Li-Tl-Pb compound Li3Tl2Pb [No. 164] by r²SCAN → V/N 21.2 Å^3/atom
ZrMo3Tc4 [Im-3m] by GGA-PBEsol → V/N 15.3 Å^3/atom
sodium orthoniobate (Na3NbO4) [No. 5] by r²SCAN → V/N 15.1 Å^3/atom [experiment: Na3NbO4 (C2/m): volume = 12.25 Å³/atom (300 K, diffraction)]
thorium zinc silicide (Th2ZnSi3) [No. 187] by r²SCAN → V/N 20.8 Å^3/atom
Ba2Ag2Te3 [R-3m] by r2SCAN+rVV10 → V/N 34.1 Å^3/atom
calcium tin telluride (Ca3Sn4Te7) [No. 166], no spin by r2SCAN+rVV10 → V/N 32.3 Å^3/atom
Mg2Pd6B [Fm-3m] by r²SCAN → V/N 14.5 Å^3/atom
LuRh3 [Pm-3m] by r2SCAN+rVV10 → V/N 15.5 Å^3/atom
thallium palladium sulfide (Tl2PdS2) [No. 55] by r2SCAN+rVV10 → V/N 23.3 Å^3/atom
cesium thallium fluoride (CsTlF3) [No. 12] by r2SCAN+rVV10 → V/N 21.2 Å^3/atom
Zr-Ni-Be compound ZrNi4Be8 [No. 139] by GGA-PBE → V/N 9.9 Å^3/atom
hafnium zirconium oxide (HfZr2O) [No. 194] by r²SCAN → V/N 17.7 Å^3/atom
YPt4Ge12 [Im-3] by GGA-PBEsol → V/N 18.7 Å^3/atom
rubidium calcium bromide (RbCaBr3) [No. 62] by r²SCAN → V/N 35.1 Å^3/atom
Sb4TeSe2 [R3m] by r2SCAN+D4 → V/N 29.8 Å^3/atom
strontium thorate (SrThO3) [No. 62] by r²SCAN → V/N 17.0 Å^3/atom